With PET-OMat-S (machine-learned potential), we obtain for Cs₄RhCuC₄ in P3̄m1 a lowest zone-center optical phonon frequency (negative if imaginary) of 35.89 cm-1. Calculations on ordered Sn₀.₁Si₀.₉ in I4̄m2 with PET-MAD-S 1.6 (machine-learned potential) yield a Hill shear modulus of 49.34 GPa, a modulus of elasticity (Hill average) of 123.0 GPa, an elastic stiffness constant C11 of 151.8 GPa, an elastic stiffness constant C12 of 33.25 GPa, an elastic stiffness constant C13 of 56.25 GPa and an elastic stiffness constant C33 of 130.7 GPa. Calculations on K₂Sn₂Se₅ in C2/c with r2SCAN meta-GGA yield a unit-cell edge length a of 11.67 Å, a b of 8.230 Å, a lattice constant c of 12.09 Å, a ρ of 4.282 g/cm^3, an average nearest-neighbor distance ⟨d_NN⟩ of 2.725 Å and a conventional-cell β of 108.3 degrees. Calculations on vacancy-ordered double perovskite Cs₂PbCl₆ (+2.25% axial strain along [111] at fixed cross-section) with RPBE (remark: doubtful) yield a harmonic average of the effective mass of holes over crystal directions of 2.343 mₑ. With r2SCAN meta-GGA, we obtain for Sc₂TaVO₈ in I4̄ (biaxially strained by +3% in the (001) plane) (remark: doubtful) a CBM effective mass of 4.06 mₑ. Calculations on HfNb₂VC₄ in R3m with DFT (PBEsol) yield a formation energy of -0.67 eV atom⁻¹. With optB88-vdW, we obtain for CdZnS2 in P-3m1 a V/N of 21.9 Å^3/atom. Calculations on InBPAs in R3m with DFT (PBEsol) yield a formation energy of 0.13 eV atom⁻¹. Calculations on Mg₂Si in Fm3̄m with DFT (PBEsol) yield a longitudinal sound velocity v_l (polycrystalline) of 7.666 km s⁻¹, an aggregate shear-wave velocity V_S of 4.796 km s⁻¹ and a Debye temperature from elastic constants of 569.3 K. Measurements on it find a Debye temperature of 398 K. With HSE06@PBE, we obtain for ordered Mg₀.₅Zn₀.₅O in P3m1 (P3m1 site ordering, fraction of unlike pairs = 33%) a calculated E_gap of 3.40 eV. Experiment gives Mg0.5Zn0.5O (alloy, P63mc) a band gap of 4.5 eV (film). Calculations on ordered Cd₀.₅Zn₀.₅Sn₂O₅ in Amm2 (biaxially strained by +1% in the (010) plane) with DFT (PBEsol) yield a V/N of 13.8 Å^3/atom. Calculations on BaPbSn₂O₆ in P4/mmm with r2SCAN meta-GGA (remark: doubtful) yield a harmonic average of the effective mass of holes over crystal directions of 1.422 mₑ.